Compound & Space group & Case & Functional & Remark & Theoretical Eg (direct) [eV] & experimental value \\
\hline
SnCsI3 & #62 & structure from r2SCAN with the rVV10 vdW correction & PBE0 & it relaxed far from the starting structure & 1.63 & - \\
Tl3PS4 & Pnma & on the r2SCAN+rVV10 structure & G₀W₀@PBE & - & 2.92 & band gap 2.0 eV (from S K emission and absorption edges, error 0.2 eV, X-ray emission and absorption) \\
ZnYCsSe3 & #63 & structure from r2SCAN with the rVV10 vdW correction & B3LYP & - & 3.49 & optical gap 2.41 eV (orthorhombic, (010) face) \\
chalcopyrite GaAgSe2 & #122 & - & B3LYP & - & 1.44 & band gap 1.83 eV \\
monoclinic CuF2 & - & - & DFT (PBE) & - & 0.91 & - \\
Sn2BaS5 & #56 & structure from r2SCAN with the rVV10 vdW correction & mBJ & - & 2.41 & - \\
Cu3Ba2NaS5 & #12 & - & PBE0 & - & 2.91 & - \\
Sc2Cu2Sr3O5S2 & #139 & - & PBE0 & - & 3.75 & band gap 3.14 eV (undoped) \\